Calculated properties

## MnFe2P (Fm-3m)
DFT-PBE results
V/N: 10.7 Å^3/atom

## scheelite-type barium tungstate
DFT-PBEsol results
V/N: 16.4 Å^3/atom

## KTcO(PO4) (Pnma, No. 62)
DFT (r2SCAN) results
V/N: 13.2 Å^3/atom

## tetrafluorophosphorane (Cmcm, No. 63)
r2SCAN+D4 results
V/N: 12.2 Å^3/atom

## ZrCl3 (P3112)
r2SCAN+rVV10 results
V/N: 24.0 Å^3/atom
experiment: ZrCl3 (C2/m): volume 40.84 Å³/atom (diffraction)

## Hg4CdO5 (C2)
HSE06+D3 results
V/N: 14.9 Å^3/atom

## HgThSe2 (Amm2, No. 38)
HSEsol results
V/N: 24.4 Å^3/atom

## Cs6InAs3 (P21/m, No. 11)
DFT-PBE results
V/N: 42.7 Å^3/atom
experiment: volume 39.83 Å³/atom (diffraction)

## LaNiPt4 (P-6m2, No. 187)
DFT (r2SCAN) results
V/N: 17.8 Å^3/atom

## Li11Co7Mn2O20 (P-1, No. 2)
r2SCAN+U results
V/N: 8.0 Å^3/atom

## ScZr2OsCu2 (P4/mmm, No. 123)
DFT (r2SCAN) results
V/N: 17.3 Å^3/atom

## silver chromium diselenide (R3m, No. 160)
DFT (r2SCAN) results
V/N: 20.4 Å^3/atom

## BaZn(BO3)F (P-6)
DFT (r2SCAN) results
V/N: 13.6 Å^3/atom
experiment: volume 13.59 Å³/atom (diffraction)

## beryllium diboride (P63/mmc, No. 194)
DFT-PBE results
V/N: 6.5 Å^3/atom

## Ba5Re3O15Cl (P63cm, No. 185)
hybrid DFT (HSE06) results
V/N: 17.1 Å^3/atom

## UTc2Sn (P63/mmc)
DFT-PBE results
V/N: 20.2 Å^3/atom